GaBSb2 in P-6m2, No. 187 / rSCAN (remark: doubtful) / density of states within about 0.2 eV of the Fermi energy: 0.115 states/eV per atom
ordered WS1.5Se0.5 in P3m1, No. 156 / LDA (remark: doubtful: it includes the strain energy of another functional's geometry) / formation energy per atom: -0.7 eV/atom
silicon (Si) in C2/m, No. 12, +1.6% biaxial strain parallel to (001), zero out-of-plane strain / PET-OMat-S (machine-learned potential) (remark: without LO-TO splitting) / highest optical phonon frequency at Γ: 509 cm-1 [experiment: unstrained Si (Fd-3m): highest zone-centre phonon 520 cm⁻¹ (Raman scattering)]
Sn2OH2 in C2/m, +0.75% biaxial strain in the (010) plane / LDA / V/N: 15 Å³ per atom
ordered Cd0.75Zn0.25Se in P21, No. 4, under uniaxial strain of +0.5% in the [001] direction / r²SCAN / mh* (harmonic average over directions): 0.280 m0 / E_strain: 0.067 meV atom⁻¹ / stress along the uniaxial loading direction (positive for tension): 0.245 GPa
TaRuS4 in P21/c / PBEsol / density of states within about 0.4 eV of the Fermi energy: 0.479 states/eV per atom
Ni2Mn2N in Cmmm, No. 65, at 12 GPa / optB88-vdW / density of states within about 0.2 eV of the Fermi energy: 0.753 states/eV per atom / electron spin polarization in an energy window around EF: -26.03 % / highest spin moment of any atom: 2.494 Bohr magnetons
TlNa2 in P6/mmm / PBE+SOC (remark: doubtful) / density of states within about 0.2 eV of the Fermi energy: 0.456 states/eV per atom / ⟨vF⟩: 5.042 10⁵ m/s
In5GaAs6 in P-4m2, at 0.5 GPa / PBEsol / V/N: 27 Å³ per atom
SnMgNa2 in P63/mmc, No. 194, under uniaxial strain of +2% in the [0001] direction / MACE-MPA-0+D3(BJ) (machine-learned potential) / E_strain: 1.366 meV atom⁻¹ / stress along the uniaxial loading direction (positive for tension): 0.820 GPa
YHfRu2 in P4/mmm / revTPSS / density of states within about 0.2 eV of the Fermi energy: 0.403 states/eV per atom / ⟨vF⟩: 6.980 10⁵ m/s
ordered W0.5Mo0.5O3, two-dimensional (2D) nanosheet, +2% in-plane uniaxial strain perpendicular to the shortest lattice vector / PBE / a: 3.710 Å / unit cell dimension b: 3.927 Å / mean nearest-neighbour (NN) spacing: 1.782 Å / distance between the outermost atomic planes: 6.400 Å / smallest first-neighbour distance of oxygen: 1.680 Å / longest O bond length in the first coordination shell: 2.132 Å
Ni2PdCo in I-4m2, No. 119 / PET-OMat-S (machine-learned potential) / bulk modulus: 172 GPa
ordered GeS0.25Se0.25Te0.5 in Pm, No. 6 / rev-vdW-DF2 (remark: doubtful: the gap is so narrow that the bands may be inverted) / electron effective mass m*: 0.29 m0
In3Sb in Pmm2, -2.4% biaxial strain in the (100) plane / LDA / mean in-plane stress (negative in compression): -2.413 GPa
rock-salt germanium selenide / PBEsol / V/N: 21 Å³ per atom [experiment: GeSe (Pnma): volume 22.57 Å³/atom (diffraction)]
Tl3AsS3 in R3m, No. 160, sheared by +4.5% between the [0001] and [11-20] axes / PET-OMAD-S (machine-learned potential) / E_strain: 1.195 meV atom⁻¹ / τ: 0.332 GPa
germanium difluoride (GeF2) in P212121, No. 19, +4.5% strain along the [001] axis, no transverse cell relaxation / PBE / mh* (harmonic average over directions): 2.282 m0
praseodymium(III) oxide (Pr2O3) in P-3m1, No. 164 / PBEsol / density of states within about 0.2 eV of the Fermi energy: 2.181 states/eV per atom / electron spin polarization in an energy window around EF: 100 % / highest spin moment of any atom: 1.857 Bohr magnetons
B2 nitinol / r²SCAN / bulk modulus: 174 GPa [experiment: bulk modulus 140 GPa (B2)]
wurtzite cadmium selenide / PBE+D4 / V/N: 29 Å³ per atom [experiment: volume 28.05 Å³/atom (diffraction)]
Zr3MoSi4 in Pm / SCAN (remark: doubtful: it includes the strain energy of another functional's geometry) / formation energy per atom: -0.7 eV/atom
Zn2Pd2Y3Li in R-3m, No. 166 / SevenNet-0 (machine-learned potential) / bulk modulus: 58 GPa
ordered Mg0.5Zn0.5O in Cm, No. 8 / r²SCAN / calculated band gap: 2.3 eV [experiment: Mg0.5Zn0.5O (alloy): band gap 4.5 eV (film, metastable solid solution)]